First-principles data

According to r2SCAN meta-GGA, the (201̄) surface of monoclinic Ag₄TeO₅ (C2/c, monoclinic) (remark: may be polar) has a surface energy γ of 0.60 J m⁻².

At the r²SCAN+U+rVV10 level, the (131) surface of orthorhombic PtLa₄O₈ (Cmmm, orthorhombic) shows a surface energy γ of 0.96 J m⁻².

At the HSE06 hybrid DFT level, Cr16Ta15NbO88 (R3m) shows a calculated band gap of 3.15 eV.

At the r2SCAN meta-GGA level, rhombohedral TiZr₂N (R3̄m, rhombohedral) shows a site magnetic moment (max.) of 1.11 Bohr magnetons, a net magnetization of 0.00 T, an absolute DOS spin polarization at E_F of 0.00 % and an energy advantage of parallel spin alignment over the best alternative arrangement of -81 meV per magnetic atom.

At the r2SCAN meta-GGA level, Mn3Ga2Al2 (P4/mmm) shows a magnetic moment of 0.00 μB per atom.

At the DFT-LDA level, TaGe (P213) shows a G-modulus of 102 GPa and a Young modulus of 262 GPa.

According to r2SCAN meta-GGA, monoclinic Zr₄CN (C2/m, monoclinic) has a crystal density of 6.42 g cm⁻³, a signed distance to the hull of all other phases (positive above) of 51 meV atom⁻¹, a cohesive energy of 6.88 eV per atom and a density of states at the Fermi level of 0.59 per eV per atom.

According to r²SCAN+rVV10, orthorhombic In₂CaSe₄ (Fddd, orthorhombic) has a mean atomic volume of 27.5 A^3/atom.

At the r2SCAN meta-GGA level, tetragonal Ti₄UN₄ (I4/m, tetragonal) shows a G-modulus of 111 GPa and a Young modulus of 282 GPa.

At the r2SCAN meta-GGA level, orthorhombic Ti₆NiN₄ (Cmcm, orthorhombic) shows a K_0 of 237 GPa.

According to DD-r²SCANH with spin-orbit coupling, cubic ordered Mg₀.₇₅Hg₀.₂₅S (P4̄3m, cubic) has a calculated band gap of 3.71 eV.

At the r2SCAN meta-GGA level, tetragonal Co₂Fe (P4/mmm, tetragonal) shows an average formation energy E_f for a vacancy set of 1.71 eV.

At the a search for surface states (r²SCAN+rVV10) level, SrCd2P2 (P-3m1) (face: (1 0 1), atoms: as cut) shows a calculated total in-gap energy width of surface states of 0.36 eV, a calculated extent of occupied surface states into the band gap of 0.00 eV and a calculated extension of empty surface states into the gap from the conduction band edge of 0.36 eV.

According to HSE06 hybrid DFT, HgIn2Se4 (I-4) has a calculated lowest direct bandgap of 1.45 eV and a calculated energy gap including spin-orbit interaction of 1.31 eV. In the lab, HgIn2Se4 (I-4) shows a band gap of 1.45 eV.

According to r2SCAN meta-GGA, hexagonal U₃TlO₉ (P6/mmm, hexagonal) (remark: the magnetic order is undecided) has a site magnetic moment (max.) of 0.29 Bohr magnetons, a net magnetization of 0.05 T, an absolute DOS spin polarization at E_F of 100 % and an energy advantage of parallel spin alignment over the best alternative arrangement of 0.0 meV per magnetic atom.

According to r²SCAN+rVV10, BaInSb (P3m1) has a magnetic moment of 0.00 μB per atom.

At the r²SCAN+U level, monoclinic V₂CaCs₂O₇ (P2₁/c, monoclinic) shows a K_0 of 34 GPa.

According to r2SCAN meta-GGA, half-Heusler ZrIrAs (F-43m) has a crystal density of 10.37 g cm⁻³, a signed distance to the hull of all other phases (positive above) of -44 meV atom⁻¹ and a cohesive energy of 6.29 eV per atom.

According to r2SCAN meta-GGA, NiIrO4 (Cmmm) has a site magnetic moment (max.) of 1.47 Bohr magnetons, a net magnetization of 0.00 T, an absolute DOS spin polarization at E_F of 0.00 % and an energy advantage of parallel spin alignment over the best alternative arrangement of -16 meV per magnetic atom.

At the r²SCAN+rVV10 level, the (0001) surface of rhombohedral Nd₂SiI₂ (R3̄m, rhombohedral) (remark: 4f levels left out) shows an ionization energy of 4.97 eV.

According to r2SCAN meta-GGA, the (10-11) surface of La2Au17 (R-3m) has a meta-GGA (r2SCAN) adsorption energy for *H of 0.035 eV, an adsorption energy of CO calculated with the r²SCAN functional of -0.65 eV and an E_ads(H) − E_ads(CO) (r²SCAN) of 0.68 eV.

According to r2SCAN meta-GGA, monoclinic V₃NaO₇ (C2, monoclinic) has a site magnetic moment (max.) of 1.35 Bohr magnetons, a net magnetization of 0.17 T and an energy advantage of parallel spin alignment over the best alternative arrangement of 3 meV per magnetic atom.

According to r2SCAN meta-GGA, the (202̄1) surface of hexagonal Mn₃Ti₂Si (P6₃/mmc, hexagonal) has a surface energy γ of 2.29 J m⁻².

According to r2SCAN meta-GGA, Mg6CdZnO8 (P4/mmm) has an E_f of -2.51 eV per atom.

At the r2SCAN meta-GGA level, monoclinic scandium niobate (C2/c, monoclinic) shows a crystal density of 5.09 g cm⁻³, a signed distance to the hull of all other phases (positive above) of 29 meV atom⁻¹ and a cohesive energy of 6.97 eV per atom.

At the HSE06 hybrid DFT level, orthorhombic AlBi₃O₆ (Cmc2₁, orthorhombic) shows a N_v*K* (electrons, HSE06) of 1.4, a HSE06 electron effective mass along the lightest direction of 0.77 m_0, a largest principal electron effective mass (HSE06) of 4.64 m_0, a minimum same-k energy spacing from the lowest conduction band to the next near the conduction band minimum in HSE06 of 0.30 eV, an assured electron complexity factor (HSE06) of 1.4 and an assured m*_DOS,e (HSE06) of 1.65 m_0.

At the r2SCAN meta-GGA level, orthorhombic Dy₁₁S₁₆ (P2₁2₁2, orthorhombic) shows an E_f of -2.36 eV per atom.

According to r²SCAN+D4, monoclinic IrNb₂S₇ (C2/m, monoclinic) has a mean atomic volume of 18.8 A^3/atom.

According to r2SCAN meta-GGA, the (101) surface of tetragonal SnHgAg₂S₄ (I4̄2m, tetragonal) has a surface energy γ of 0.32 J m⁻².

According to HSE06 hybrid DFT, orthorhombic Ca₂BN₂F (Pnma, orthorhombic) has a calculated lowest direct bandgap of 4.13 eV.

At the r2SCAN meta-GGA level, orthorhombic GaNi₂Ge₃ (C222₁, orthorhombic) shows a G-modulus of 71 GPa and a Young modulus of 180 GPa.

According to r2SCAN meta-GGA, ZnAs (Pbca) has a K_0 of 73 GPa.